DFT results

| compound | space group | experimental value | method | result |
|---|---|---|---|---|
| orthorhombic Cd$_3$SeS$_2$ | Immm, #71 | - | HSE06 | computed least direct gap 0.70 eV; computed band gap with spin-orbit coupling 0.70 eV |
| monoclinic In$_2$(CN$_2$)$_3$ | C2/m, #12 | - | HSE06 | computed least direct gap 3.68 eV; computed band gap with spin-orbit coupling 3.51 eV |
| orthorhombic Sr$_3$PbGa$_8$S$_{16}$ | Fddd, #70 | - | HSE06 | computed least direct gap 4.09 eV; computed band gap with spin-orbit coupling 3.56 eV |
| rhombohedral Na$_2$Ca$_2$Th$_3$N$_6$ | R-3m, #166 | - | HSE06 | computed least direct gap 2.54 eV; computed band gap with spin-orbit coupling 2.24 eV |
| monoclinic Mg$_2$CdBe$_2$Te$_5$ | P2$_1$, #4 | - | HSE06 | computed least direct gap 3.16 eV; computed band gap with spin-orbit coupling 2.84 eV |
| monoclinic CaAu$_2$HfO$_4$ | P2/m, #10 | - | HSE06 | computed least direct gap 3.10 eV; computed band gap with spin-orbit coupling 2.82 eV |
| Li2GdAlO4 | I-42m | - | HSE06 | computed least direct gap 6.75 eV; density 5.23 g/cm³; energy above competing phases 52 meV/atom |
| tetragonal lutetium digermanate | P4$_1$2$_1$2, #92 | - | HSE06 | computed least direct gap 5.65 eV; computed band gap with spin-orbit coupling 5.64 eV |
| monoclinic Y$_2$MgSiO$_6$ | P2$_1$/c, #14 | - | HSE06 | computed least direct gap 7.50 eV |
| monoclinic Cs$_2$BeAlTiO$_4$(AsO$_4$) | P2$_1$, #4 | - | r2SCAN | computed least direct gap 5.00 eV; computed band gap with spin-orbit coupling 4.90 eV |
| NaSrMoReO8 | I-4 | - | HSE06 | computed least direct gap 4.77 eV; density 4.94 g/cm³; energy above competing phases 28 meV/atom |
| TaIrSi | F-43m | - | HSE06 | computed least direct gap 2.24 eV; computed band gap with spin-orbit coupling 1.42 eV |
| tetragonal zinc aluminum telluride | I-4, #82 | - | HSE06 | computed least direct gap 2.56 eV |
| corundum-type vanadium trioxide | R-3c, #167 | V2O3 (monoclinic, antiferromagnetic insulator, C2/c): band gap = 0.75 eV (single crystal, optical conductivity) | HSE06 | computed least direct gap 1.83 eV |
| orthorhombic SrCaTi$_2$O$_6$ | Pmn2$_1$, #31 | - | HSE06 | computed least direct gap 3.87 eV; density 4.61 g/cm³ |
| KGe3TaO9 | P-6c2 | - | r2SCAN | computed least direct gap 4.53 eV |
| LiMg3Ga3Te8 | P-4 | - | HSE06 | computed least direct gap 2.38 eV; computed band gap with spin-orbit coupling 2.08 eV |
| ScTaCo2Sb2 | I-42d | - | HSE06 | computed least direct gap 1.54 eV |
| alpha-bismuth trioxide | P2$_1$/c, #14 | Bi2O3 (β, tetragonal, P-421c): band gap = 2.58 eV | HSE06 | computed least direct gap 3.59 eV |
| rhombohedral beryllium monosulfide | R3m, #160 | - | HSE06+D3 | computed least direct gap 5.72 eV; energy above competing phases -1212 meV/atom |
| Ca3Si2Te6 | P-31c | - | HSE06 | computed least direct gap 2.46 eV; computed band gap with spin-orbit coupling 2.17 eV |
| monoclinic RbFeSe$_2$ | C2/c, #15 | - | HSE06 | computed least direct gap 2.30 eV; computed band gap with spin-orbit coupling 2.04 eV |
| TlBi15O8F32 | P1 | - | HSE06 | computed least direct gap 4.23 eV |
| triclinic Cs$_4$K$_3$NaW$_4$S$_{16}$ | P1, #1 | - | HSE06+D3 | computed least direct gap 2.65 eV; computed band gap with spin-orbit coupling 2.64 eV; density 4.00 g/cm³; energy above competing phases 21 meV/atom |